Simulation summary

Within HSE06+D3, Hg2InGa2AlS8 (P-4) is found to have a net magnetic moment of 0.00 μB/atom.
Within r2SCAN, the (001) face of Hf-Re-Os-Au compound Hf12Re5Os4Au5 (No. 12) (remark: on the HfAu side of (001), O next to Hf, H to Au and Hf) is found to have a barrier to splitting adsorbed H2O in r2SCAN of 0.31 eV and a transition-state energy for splitting H2O in r2SCAN of -0.94 eV.
Cd3Hf5O13 (cadmium hafnium oxide) (No. 148) was studied in r2SCAN, where its volume equals 12.7 Å³/atom.
Within r2SCAN, La9O20 (No. 12) is found to have a net magnetic moment of 0.00 μB/atom.
Within r2SCAN, PtZn2Al4 (Cmcm) is found to have a net magnetic moment of 0.00 μB/atom.
K4PbF6 (R-3c) was studied in r2SCAN+rVV10, where its shear modulus equals 10 GPa and its Young's modulus equals 26 GPa.
The (100) face of spinel Co3O4 was studied in r2SCAN+U, where its surface energy equals 2.70 J/m2.
Within r2SCAN, the Sr-Ag-Sn compound SrAgSn3 (No. 107) is found to have a volume of 28.1 Å³/atom.
As measured, As2S3 (amorphous) has an optical gap of 2.39 eV (298 K, approximate). Within G0W0 with spin-orbit coupling, As2S3 (P63cm) is found to have a theoretical band gap of 2.68 eV.
Within r2SCAN+rVV10, GdAgHg2Cd12S16 (I-42m) is found to have a volume of 25.3 Å³/atom.
NaCa5Nb6O19 (P21) was studied in r2SCAN, where its formation energy equals -3.07 eV/atom.
Bi12MnGa11O48 (Cmmm) was studied in HSE06, where its formation energy equals -1.17 eV/atom.
Within r2SCAN, TiPtB (P-3m1) is found to have a net magnetic moment of 0.00 μB/atom.
K2S2 (Cmce) was studied in the study of doping limits (r2SCAN+rVV10, against HSE06's band edges), where its p-type doping limit above the valence-band top equals 0.20 eV.
Within r2SCAN+rVV10, the (100) face of LaSe2 (lanthanum selenide) (No. 14) is found to have an ionization energy of 5.31 eV.
AgCu6O8 (Fm-3m) was studied in r2SCAN (remark: the magnetic order is undecided), where its largest atomic moment equals 0.36 μB, its magnetisation equals 0.01 T, its size of the spin polarisation at Fermi level equals 3 % and its lead of parallel spins over the best other order equals -6 meV per magnetic atom.
Within r2SCAN, TaO2F (P4/mmm) is found to have a net magnetic moment of 0.00 μB/atom.
The (151) surface of Mn3Ga2Al (Cmmm) was studied in r2SCAN, where its work function equals 4.43 eV.
Within HSE06, LuScAl2O6 (Pmn21) (remark: without LO-TO splitting) is found to have a highest zone-center phonon frequency of 738 cm-1.
Experiment gives In2Te3 (F-43m) a formation enthalpy of -47.4 kcal/mol (298 K, combustion calorimetry). Within r2SCAN+rVV10, Bi2Te3-type In2Te3 (R-3m) is found to have a formation energy of -0.37 eV/atom.
TiS (R3m) was studied in r2SCAN+rVV10, where its bulk modulus equals 77 GPa.
Within r2SCAN, the Pt-Al compound Pt3Al (No. 140) is found to have a shear modulus of 75 GPa and a Young's modulus of 205 GPa.
The (01-12) face of Ca2BiTaO6 (calcium bismuth tantalum oxide) (No. 146) was studied in r2SCAN, where its surface energy equals 0.83 J/m2.
Cs2NaTlF6 (cesium sodium thallium fluoride) (No. 225) was studied in r2SCAN+rVV10, where its formation energy equals -2.74 eV/atom.
When GaPO4 (P3121) is measured, the band gap is 7.1 eV. Within HSE06, CrVO4-type GaPO4 (Cmcm) is found to have a theoretical least direct gap of 5.58 eV.
The (112) face of Ta-Ni-Ru compound Ta2NiRu (No. 63) was studied in r2SCAN, where its work function equals 4.11 eV.
the Mn-Pd compound Mn3Pd2 (No. 10) was studied in r2SCAN+rVV10, where its density equals 8.67 g/cm³, its energy above competing phases equals 24 meV/atom, its cohesive energy equals 4.27 eV/atom and its states at Fermi level equals 0.25 per eV per atom.
H at an interstitial site in MgHfAs2 (magnesium hafnium arsenide) (No. 164) was studied in r2SCAN, where its binding energy of one added H atom equals -0.83 eV and its volume that one added H atom takes up equals 1.9 Å³.
Ir15ThLa15CaO48 (No. 1) was studied in r2SCANh, where its formation energy equals -2.36 eV/atom.
Ti2(CN2)N2 (Immm) was studied in r2SCAN, where its formation energy equals -1.08 eV/atom.
A neutral vacant Sn site in PbSnTe2 (lead tin telluride) (No. 26) (tin-rich environment) was studied in r2SCAN+rVV10, where its formation energy equals 1.45 eV.
La4Bi3Te (lanthanum bismuth telluride) (No. 139) was studied in r2SCAN+rVV10, where its bulk modulus equals 55 GPa.